Computed values

Within DFT-PBEsol, KLiCu2Br4 (I222) is found to have a wavenumber of the lowest-lying optical phonon at the Brillouin zone centre (negative if imaginary) of 28.69 1/cm.
SrLaTi2O6 (I-42m) was studied in MACE-MPA-0 (machine-learned potential), where its wavenumber of the lowest-lying optical phonon at the Brillouin zone centre (negative if imaginary) equals -41.09 1/cm.
Zn2ZrTiO6 (R3) was studied in SevenNet-l3i5+D3(BJ) (machine-learned potential), where its wavenumber of the lowest-lying optical phonon at the Brillouin zone centre (negative if imaginary) equals 97.94 1/cm.
Within DFT-PBEsol, hexagonal Hf₂Zr₂Al₃ (P6/mmm) is found to have a wavenumber of the lowest-lying optical phonon at the Brillouin zone centre (negative if imaginary) of 97.62 1/cm, a ρph(300 K) in the ab plane of 33.78 micro-ohm cm, a phonon-limited resistivity along the c axis at room temperature of 21.03 micro-ohm cm, a λep of 0.332 and an electron MFP at room temperature of 6.201 nm.
monoclinic Y₃AgO₆ (P2/m) was studied in MACE-MPA-0 (machine-learned potential), where its wavenumber of the lowest-lying optical phonon at the Brillouin zone centre (negative if imaginary) equals -132.7 1/cm.
Ti4RuAlN2 (P-6m2) was studied in DFT-PBEsol, where its wavenumber of the lowest-lying optical phonon at the Brillouin zone centre (negative if imaginary) equals 67.44 1/cm, its ρph(300 K) in the ab plane equals 43.29 micro-ohm cm, its phonon-limited resistivity along the c axis at room temperature equals 117.4 micro-ohm cm, its λep equals 0.539 and its electron MFP at room temperature equals 3.259 nm.
Within MACE-MPA-0 (machine-learned potential), tetragonal K₂RbNbO₄ (I4̄) is found to have a wavenumber of the lowest-lying optical phonon at the Brillouin zone centre (negative if imaginary) of 65.92 1/cm.
Within SevenNet-0 (machine-learned potential), orthorhombic LaZnAl (Imm2) (+2% (001) biaxial strain) is found to have a wavenumber of the lowest-lying optical phonon at the Brillouin zone centre (negative if imaginary) of 47.42 1/cm.
Within SevenNet-l3i5+D3(BJ) (machine-learned potential), monoclinic Cs₂OsO₂Br₄ (C2/m) is found to have a wavenumber of the lowest-lying optical phonon at the Brillouin zone centre (negative if imaginary) of 14.89 1/cm.
PNS (P32) was studied in r2SCAN+D4, where its wavenumber of the lowest-lying optical phonon at the Brillouin zone centre (negative if imaginary) equals 88.17 1/cm, its mean electronic dielectric constant ε∞ equals 5.604, its direction-averaged n(0) equals 2.367 and its birefringence Δn (ne − no) equals 0.026.
trigonal In₃Ga₅Se₅S₃ (P3m1) (-0.75% (0001) biaxial strain) was studied in r2SCAN+D3(BJ), where its wavenumber of the lowest-lying optical phonon at the Brillouin zone centre (negative if imaginary) equals 12.48 1/cm.
Within r2SCAN+D3(BJ)-ATM, tetragonal Mg₂CdZnSe₄ (P4̄2m) (using the Mg₂CdZnS₄ cell parameters) is found to have a wavenumber of the lowest-lying optical phonon at the Brillouin zone centre (negative if imaginary) of 15.49 1/cm, a mean electronic dielectric constant ε∞ of 5.247, a direction-averaged n(0) of 2.291 and a birefringence Δn (ne − no) of -0.024.
Within hybrid DFT (HSE06), tetragonal Ag₂Zn (I4/mmm) is found to have a wavenumber of the lowest-lying optical phonon at the Brillouin zone centre (negative if imaginary) of 92.21 1/cm.
Within hybrid DFT (HSE06), Na4AgCl5 (R-3m) is found to have a wavenumber of the lowest-lying optical phonon at the Brillouin zone centre (negative if imaginary) of 42.62 1/cm.
Within PET-OMAD-S (machine-learned potential), orthorhombic Sc₃GaN₄ (Cmmm) (-0.5% (010) biaxial strain) is found to have a wavenumber of the lowest-lying optical phonon at the Brillouin zone centre (negative if imaginary) of 92.66 1/cm.
Within PET-OMat-S (machine-learned potential), Ti3Sn (Pm-3m) (+1.6% biaxial strain in the (001) plane, other dimensions held) is found to have a wavenumber of the lowest-lying optical phonon at the Brillouin zone centre (negative if imaginary) of 139.3 1/cm.
Within PET-OMAD-S (machine-learned potential), triclinic AgSO₄ (P1̄) (-1.5% (010) biaxial strain) is found to have a wavenumber of the lowest-lying optical phonon at the Brillouin zone centre (negative if imaginary) of 63.41 1/cm.
Within rVV10, Ca2IrNi (R3m) (on the lattice of Sr2IrNi) is found to have a wavenumber of the lowest-lying optical phonon at the Brillouin zone centre (negative if imaginary) of 116.1 1/cm.
2H-WS2 (P63/mmc) (-2% biaxial strain in the (0001) plane) was studied in r2SCAN+D3(BJ), where its wavenumber of the lowest-lying optical phonon at the Brillouin zone centre (negative if imaginary) equals 26.68 1/cm, its κl,avg (300 K) equals 157.4 W/(m·K), its lattice contribution to the thermal conductivity normal to the c axis at room temperature equals 234.3 W/(m·K), its c-axis component of the lattice thermal conductivity tensor at room temperature equals 3.517 W/(m·K) and its average lattice thermal conductivity of the isotopically pure crystal at room temperature equals 221.6 W/(m·K). In experiments on unstrained WS2 (P63/mmc), the thermal conductivity is 53 W/(m K) (bilayer), the thermal conductivity is 124 W/(m K) (in the basal plane, 295 K) and the thermal conductivity is 1.7 W/(m K) (along c, 295 K).
Within DFT (r2SCAN), AgGaTe2 (I-42d) (+3.6% shear strain between [100] and [001]) is found to have a wavenumber of the lowest-lying optical phonon at the Brillouin zone centre (negative if imaginary) of 30.20 1/cm.
tetragonal BaMg₂AgAl (I4mm) was studied in PET-OMat-S (machine-learned potential), where its wavenumber of the lowest-lying optical phonon at the Brillouin zone centre (negative if imaginary) equals 72.36 1/cm.
Within hybrid DFT (HSE06), Y2Ni2Te (P-6m2) is found to have a wavenumber of the lowest-lying optical phonon at the Brillouin zone centre (negative if imaginary) of 32.01 1/cm.
monoclinic NaSr₂LaSe₄ (P2/m) (-0.5% (001) biaxial strain) was studied in DFT (r2SCAN), where its wavenumber of the lowest-lying optical phonon at the Brillouin zone centre (negative if imaginary) equals 64.54 1/cm, its mean electronic dielectric constant ε∞ equals 5.119 and its direction-averaged n(0) equals 2.262.
Within rVV10, monoclinic PtNb₂S₄Se₂ (C2/m) is found to have a wavenumber of the lowest-lying optical phonon at the Brillouin zone centre (negative if imaginary) of 61.38 1/cm.
Sc2GeMoO8 (I-4) was studied in PET-MAD-S 1.6 (machine-learned potential), where its wavenumber of the lowest-lying optical phonon at the Brillouin zone centre (negative if imaginary) equals 119.6 1/cm.
Within DFT-PBEsol, ZnO (+1% uniaxial deformation along [11̄00]) is found to have a wavenumber of the lowest-lying optical phonon at the Brillouin zone centre (negative if imaginary) of 88.37 1/cm, a κl,avg (300 K) of 45.86 W/(m·K), a lattice contribution to the thermal conductivity normal to the c axis at room temperature of 44.61 W/(m·K), a c-axis component of the lattice thermal conductivity tensor at room temperature of 48.38 W/(m·K) and an average lattice thermal conductivity of the isotopically pure crystal at room temperature of 50.72 W/(m·K). When unstrained ZnO (P63mc) is measured, the thermal conductivity is 54 W/(m K) (single crystal, along c, 300 K). When unstrained ZnO (hexagonal, P63mc) is measured, the thermal conductivity is 54 W/(m K) (300 K, mean over crystal axes). When unstrained ZnO (wurtzite, P63mc) is measured, the thermal conductivity is 60 W/(m K) (in the basal plane).
Within DFT (r2SCAN), orthorhombic Ag₃Sb (Pmmn) (+0.75% (010) biaxial strain) is found to have a wavenumber of the lowest-lying optical phonon at the Brillouin zone centre (negative if imaginary) of 45.84 1/cm.
Within DFT (r2SCAN), cubic RuCuP (F4̄3m) (using the RuPdP cell parameters) is found to have a wavenumber of the lowest-lying optical phonon at the Brillouin zone centre (negative if imaginary) of 182.1 1/cm.
orthorhombic FeB (Cmcm) (-1.2% (001) biaxial strain) was studied in DFT-PBEsol, where its wavenumber of the lowest-lying optical phonon at the Brillouin zone centre (negative if imaginary) equals 242.2 1/cm.
BaCaBeSb2 (Cmc21) (+1.6% biaxial strain in the (100) plane, other dimensions held) was studied in DFT (r2SCAN), where its wavenumber of the lowest-lying optical phonon at the Brillouin zone centre (negative if imaginary) equals 53.56 1/cm.
tetragonal Mo₂Ru (I4/mmm) was studied in PET-MAD-S 1.6 (machine-learned potential), where its wavenumber of the lowest-lying optical phonon at the Brillouin zone centre (negative if imaginary) equals 145.6 1/cm.
Ni2InF8 (C2/m) (on the lattice of Pd2InF8) was studied in r2SCAN+rVV10, where its wavenumber of the lowest-lying optical phonon at the Brillouin zone centre (negative if imaginary) equals 84.12 1/cm.